Computed values

monoclinic FeMnLaCaO<sub>6</sub> (Pc)
functional: r2SCAN+U
magnetisation: 0.82 T

ZrCo5Ga7 (Imm2)
functional: DFT (r2SCAN)
magnetisation: 0.43 T
spin polarisation at Fermi level: -29 %

hexagonal Bi<sub>2</sub>CrY<sub>6</sub> (P-62m)
functional: r2SCAN+rVV10
magnetisation: 0.034 T
spin polarisation at Fermi level: 62 %

rhombohedral Al<sub>3</sub>Co<sub>8</sub>Cr<sub>4</sub>Ge (R-3m)
functional: DFT (r2SCAN)
magnetisation: 0.83 T
spin polarisation at Fermi level: 98 %

Bi2NiMnO6 (R3)
functional: r2SCAN+U
magnetisation: 0.49 T
measured: Bi2NiMnO6 (monoclinic rock-salt ordered double perovskite, C2): saturation moment per atom 0.41 μB (ceramic, 5 K, SQUID magnetometry)

V2Ru3In (P4/mmm)
functional: DFT (r2SCAN)
magnetisation: 0.10 T
spin polarisation at Fermi level: 51 %

tetragonal Mo<sub>2</sub>AmNaO<sub>8</sub> (I-4)
functional: DFT (r2SCAN)
magnetisation: 0.44 T

MoNiPt6 (P4/mmm)
functional: DFT (r2SCAN)
magnetisation: 0.040 T
spin polarisation at Fermi level: 13 %

monoclinic Co<sub>2</sub>OF<sub>3</sub> (C2/m)
functional: r2SCAN+U
magnetisation: 0.088 T

monoclinic Al<sub>2</sub>La<sub>4</sub>S (C2/m)
functional: DFT (r2SCAN)
magnetisation: 0.052 T
spin polarisation at Fermi level: 2 %

rhombohedral PuNp<sub>3</sub>Rb<sub>4</sub>Se<sub>8</sub> (R-3m)
functional: r2SCAN+rVV10
magnetisation: 0.39 T

trigonal K<sub>6</sub>CsO<sub>2</sub> (P-31m)
functional: r2SCAN+rVV10
magnetisation: 0.013 T
spin polarisation at Fermi level: -18 %

hexagonal NiFePaH<sub>6</sub> (P-6m2)
functional: DFT (r2SCAN)
magnetisation: 0.080 T
spin polarisation at Fermi level: -69 %

tetragonal Fe<sub>5</sub>NbHf<sub>2</sub>B<sub>2</sub> (P4/mbm)
functional: DFT (r2SCAN)
magnetisation: 0.11 T
spin polarisation at Fermi level: -29 %

OsMgSr2O6 (I4/m, #87)
functional: DFT (r2SCAN)
magnetisation: 0.19 T
spin polarisation at Fermi level: 100 %

tetragonal ZrSc<sub>4</sub> (I4/m)
functional: DFT (r2SCAN)
magnetisation: 0.011 T
spin polarisation at Fermi level: 35 %

trigonal UCdRbBr<sub>6</sub> (P-31c)
functional: r2SCAN+U
magnetisation: 0.098 T

tetragonal Al<sub>2</sub>CeLaO<sub>6</sub> (P4/mmm)
functional: r2SCAN+U
magnetisation: 0.11 T

monoclinic CaCoP<sub>2</sub>O<sub>8</sub> (C2/m)
functional: r2SCAN+U
magnetisation: 0.24 T
spin polarisation at Fermi level: 97 %

tetragonal CuPd<sub>9</sub>Co<sub>2</sub> (P4/mmm)
functional: DFT (r2SCAN)
magnetisation: 0.48 T
spin polarisation at Fermi level: -45 %

cubic SnCu<sub>4</sub>Ti (F-43m)
functional: DFT (r2SCAN)
magnetisation: 0.26 T
spin polarisation at Fermi level: 86 %

hexagonal Co<sub>2</sub>Gd<sub>2</sub>Br (P-6m2)
functional: DFT (r2SCAN)
magnetisation: 1.33 T
spin polarisation at Fermi level: 50 %

monoclinic Al<sub>2</sub>GaSr<sub>8</sub> (C2/m)
functional: DFT (r2SCAN)
magnetisation: 0.026 T
spin polarisation at Fermi level: 91 %

HgMnSe2 (R-3m)
functional: r2SCAN+rVV10
magnetisation: 0.38 T
spin polarisation at Fermi level: 98 %